DFT results

Cd2 Cl1 P1 (11-20) (P3m1) (thickness t = 6.4 Å) was studied in HSE03, where its ionization energy equals 5.68 eV.

A free-standing 2D crystal of S4 Sn1 Zr1 was studied in LDA, where its ionization energy equals 6.63 eV.

Within HSE06@PBE, Hg1 O6 Te1 W1 (100) (P-42$_1$m) (thickness t = 5.3 Å) is found to have an ionization energy of 8.26 eV.

Within r²SCAN, the (11-20) surface of CdHgSSe (R3m) (4.3 Å film) is found to have an ionization energy of 5.86 eV.

Within r²SCAN, gallium orthoniobate (001) (C2/m) (thickness t = 6.3 Å) is found to have an ionization energy of 7.17 eV.

A free-standing 2D crystal of As1 Mn2 P1 S6 (Cm) (1L nanosheet) was studied in PBE+D2 (remark: doubtful), where its ionization energy equals 4.80 eV.

A free-standing 2D crystal of Sb2 Sn1 Te4 (R-3m) (2L) was studied in optB88-vdW, where its ionization energy equals 4.95 eV.

Within r²SCAN, ordered MgS$_{0.5}$Se$_{0.5}$ (11-20) (R3m) (thickness t = 6.2 Å) is found to have an ionization energy of 6.20 eV.

Measurements on SiO2 (amorphous) find an ionisation energy of 9.4 eV. Within HSE, α-quartz silicon(IV) oxide (0001) (thickness t = 7.3 Å) is found to have an ionization energy of 9.69 eV.

Sc2 Se1 Te2 (11-20) (P-6m2) (thickness t = 4.4 Å) was studied in GGA-PBE, where its ionization energy equals 4.99 eV.

ordered GaP$_{0.8}$As$_{0.2}$ (11-20) (R3m) (thickness t = 3.9 Å) was studied in r²SCAN, where its ionization energy equals 5.72 eV.

The (010) surface of Hg2SSe (Cm) (6.4 Å film) was studied in GGA-PBEsol, where its ionization energy equals 5.66 eV.

Within GGA-PBE, Al2 In1 O6 Sc1 (001) (P2$_1$/c) (thickness t = 10.3 Å) is found to have an ionization energy of 6.91 eV.

ordered AlP$_{0.2}$As$_{0.6}$Sb$_{0.2}$ (11-20) (R3m) (thickness t = 8.1 Å) was studied in LDA, where its ionization energy equals 5.21 eV.

γ-copper monobromide (110) (F-43m) (thickness t = 12.1 Å) was studied in revPBE, where its ionization energy equals 4.60 eV.

A free-standing 2D crystal of S1 Se1 W1 (P-3m1) (4L) was studied in LDA, where its ionization energy equals 4.43 eV.

Within rev-vdW-DF2, a free-standing 2D crystal of ordered W$_{0.5}$Mo$_{0.5}$O$_3$ (Amm2) (1L nanosheet) (remark: doubtful) is found to have an ionization energy of 8.23 eV.

Within r²SCAN, Al1 As1 Ga2 Sb2 (11-20) (P3m1) (thickness t = 6.4 Å) is found to have an ionization energy of 5.09 eV.

Experiment gives the (110) surface of GaP (F-43m) an ionisation energy of 5.95 eV ((110) face). gallium monophosphide (110) (thickness t = 11.7 Å) was studied in GGA-PBE, where its ionization energy equals 5.33 eV.

A free-standing 2D crystal of S5 Se1 W3 (Cm) (2L) was studied in GGA-PBE (remark: doubtful), where its ionization energy equals 4.88 eV.

Within rev-vdW-DF2, hafnium(IV) oxide (100) (P4$_2$/nmc) (thickness t = 14.4 Å) is found to have an ionization energy of 6.02 eV.

Within GGA-PBE, a free-standing 2D crystal of ordered BiSbSe$_{0.75}$S$_{0.25}$Te$_2$ (remark: doubtful) is found to have an ionization energy of 4.07 eV.

Within RPBE+D3(BJ), a sheet of tetradymite-type Bi2SeTe2 (R-3m) (1 layer) is found to have an ionization energy of 5.38 eV.

Within GGA-PBE, a free-standing 2D crystal of hafnium(IV) sulfide is found to have an ionization energy of 6.61 eV.